Task: estimate the rVV10 result for NiSe₆Br₂ (space group P1̄) (in the PdSe₆Br₂ lattice).
Answer: calculated smallest direct gap 0.379 eV

Q: What does DFT (PBEsol) give for HfNb₂C₂ (hafnium niobium carbide) (space group R3̄m)?
A: The resistivity at 300 K is 20.0 μΩ cm.

Task: estimate the r2SCAN+D3(BJ)-ATM result for thortveitite (Sc2Si2O7) (space group C2/m) (+1% uniaxial strain along [001]).
Answer: static dielectric constant 9.7

Task: estimate the PET-OMAD-S (machine-learned potential) result for LaPtSn₃ intermetallic (space group I4mm).
Answer: formation energy -0.67 eV/atom

Q: What does WC give for MoTaAlC (molybdenum tantalum aluminum carbide) (space group P6̄m2)?
A: The density of states within about 0.2 eV of the Fermi level is 0.436 states/eV per atom.

Task: estimate the MACE-MPA-0 (machine-learned potential) result for CdAg₂SnTe₄ (cadmium silver tin telluride) (space group I4̄2m) (in the CuAg₂SnTe₄ lattice).
Answer: lowest optical phonon at the zone centre (negative if imaginary) 14.68 cm⁻¹

Q: What does MS2 give for Ta₃Rh intermetallic (space group Pm3̄n)?
A: The calculated band gap is 0.00 eV.
In the lab, Ta3Rh (Pm-3n) shows a band gap of 0 eV (A15, a metal, no gap).

Q: What does DFT-LDA give for MnC₂N₂S₂ (space group P1̄)?
A: The largest spin moment on one atom is 4.231 μB.
Experiment gives MnC2N2S2 (C2/m) an ordered moment of 4.02 μB (for Mn, at 1.5 K, by neutron diffraction, on a powder).